ScNiGa<sub>5</sub> [P4/mmm] was studied in r²SCAN+rVV10, where its V/N equals 15.8 Å3/atom.
TiMnGa<sub>2</sub> [P4/mmm] was studied in r2SCAN, where its V/N equals 14.9 Å3/atom.
Ag<sub>2</sub>SiS<sub>3</sub> [P2<sub>1</sub>/c] was studied in r²SCANh, where its V/N equals 21.6 Å3/atom.
InRu<sub>2</sub>O<sub>6</sub> [P-3m1] was studied in r2SCAN, where its V/N equals 12.1 Å3/atom.
Within r2SCAN, Li4MnNbW2O12 [P1] is found to have a V/N of 10.2 Å3/atom.
Within r2SCAN, HoTlIn [Cmmm] is found to have a V/N of 25.7 Å3/atom.
orthorhombic zinc monoarsenide was studied in r²SCAN+D4, where its V/N equals 19.2 Å3/atom. When it is measured, the volume is 19.49 Å³/atom (300 K, diffraction).
ordered AgIn<sub>0.5</sub>Ga<sub>0.5</sub>TeSe [C2] was studied in r²SCAN+rVV10, where its V/N equals 28.9 Å3/atom.
BiCd<sub>2</sub>VO<sub>6</sub> [Cmc2<sub>1</sub>] was studied in r2SCAN, where its V/N equals 14.0 Å3/atom.
Within r2SCAN, Nd<sub>5</sub>Ge<sub>3</sub>O [P6<sub>3</sub>/mcm] is found to have a V/N of 24.3 Å3/atom.
Within r2SCAN, FeZn<sub>7</sub> [Fm-3m] is found to have a V/N of 13.6 Å3/atom.
Hf3V2Ga6 [Pmmn] was studied in r2SCAN, where its V/N equals 16.7 Å3/atom.
HfTe7Se8O32 [P1] was studied in r²SCANh, where its V/N equals 15.5 Å3/atom.
Within PBEsol, RhZn8Si7Sb16 [I-4] is found to have a V/N of 26.9 Å3/atom.
Within r2SCAN, Ti<sub>4</sub>In<sub>2</sub>C [Pnnm] is found to have a V/N of 17.0 Å3/atom.
GeVTe<sub>6</sub> [C2/m] was studied in r²SCAN+rVV10, where its V/N equals 29.6 Å3/atom.